{"formula": "ZrPdSn", "sg": "F-43m", "xc": "r2SCAN+rVV10", "mean atomic volume [Å^3/atom]": 21.2, "experiment": "volume = 21.05 Å³/atom (diffraction)"}
{"formula": "Hf2TiC3", "sg": "Immm", "xc": "DFT (r2SCAN)", "mean atomic volume [Å^3/atom]": 11.8}
{"formula": "Rb3(CO3)F", "sg": "R-3c", "xc": "DFT (r2SCAN)", "mean atomic volume [Å^3/atom]": 18.7, "experiment": "volume = 18.92 Å³/atom (diffraction)"}
{"formula": "rhombohedral Pb₄Bi₂Te₇", "sg": "R3̄m", "xc": "DFT (r2SCAN)", "mean atomic volume [Å^3/atom]": 35.5}
{"formula": "marcasite-type RuP2", "sg": "Pnnm", "xc": "HSEsol", "mean atomic volume [Å^3/atom]": 14.0, "experiment": "volume = 14.42 Å³/atom (diffraction)"}
{"formula": "orthorhombic KLi₂FeO₃", "sg": "Cmcm", "xc": "r2SCAN+U", "mean atomic volume [Å^3/atom]": 12.1}
{"formula": "rhombohedral LiPF₆", "sg": "R3̄", "xc": "r2SCAN+rVV10", "mean atomic volume [Å^3/atom]": 10.2}
{"formula": "YCu4Al", "sg": "Cmmm", "xc": "DFT (r2SCAN)", "mean atomic volume [Å^3/atom]": 15.1}
{"formula": "tetragonal SnGeO₄", "sg": "I4̄", "xc": "DFT (r2SCAN)", "mean atomic volume [Å^3/atom]": 18.8}
{"formula": "orthorhombic SrCa₂Rh₆P₆", "sg": "Immm", "xc": "DFT (r2SCAN)", "mean atomic volume [Å^3/atom]": 16.9}
{"formula": "rhombohedral ZnGaPS", "sg": "R3m", "xc": "r2SCAN+rVV10", "mean atomic volume [Å^3/atom]": 19.8}
{"formula": "chalcopyrite CdSiAs₂", "xc": "DFT (r2SCAN)", "mean atomic volume [Å^3/atom]": 23.9}
{"formula": "B2 MgPd", "case": "no spin", "xc": "DFT (r2SCAN)", "mean atomic volume [Å^3/atom]": 15.7, "experiment": "MgPd (Pm-3m): volume = 15.78 Å³/atom (diffraction)"}
{"formula": "Tl2BaTe2", "sg": "P-3m1", "xc": "r2SCAN+rVV10", "mean atomic volume [Å^3/atom]": 40.1}
{"formula": "tetragonal BaPd₂P₂", "sg": "P4/mmm", "xc": "DFT (r2SCAN)", "mean atomic volume [Å^3/atom]": 20.9}
{"formula": "orthorhombic Cd₄BeTe₅", "sg": "Imm2", "xc": "r2SCAN+rVV10", "mean atomic volume [Å^3/atom]": 31.9}
{"formula": "orthorhombic Ti₃Se₄", "sg": "Cmmm", "case": "no spin", "xc": "DFT (r2SCAN)", "mean atomic volume [Å^3/atom]": 19.6}
{"formula": "orthorhombic Mn₆CoRu", "sg": "Cmmm", "xc": "DFT (r2SCAN)", "mean atomic volume [Å^3/atom]": 13.5}
{"formula": "orthorhombic Si₂Se", "sg": "Imma", "xc": "r2SCAN+rVV10", "mean atomic volume [Å^3/atom]": 22.9}
{"formula": "Mn3Ga", "sg": "I4/mmm", "xc": "DFT (r2SCAN)", "mean atomic volume [Å^3/atom]": 14.4}
{"formula": "GdY3V4O16", "sg": "C222", "xc": "DFT (r2SCAN)", "mean atomic volume [Å^3/atom]": 13.4}
{"formula": "rhombohedral Sc₃VO₆", "sg": "R3̄", "xc": "hybrid DFT (HSE06)", "mean atomic volume [Å^3/atom]": 11.4}
{"formula": "MnTeO3", "sg": "Pnma", "xc": "r2SCAN+U", "mean atomic volume [Å^3/atom]": 13.1}
{"formula": "rhombohedral BaPtI₆", "sg": "R3̄", "xc": "DFT (r2SCAN)", "mean atomic volume [Å^3/atom]": 41.6}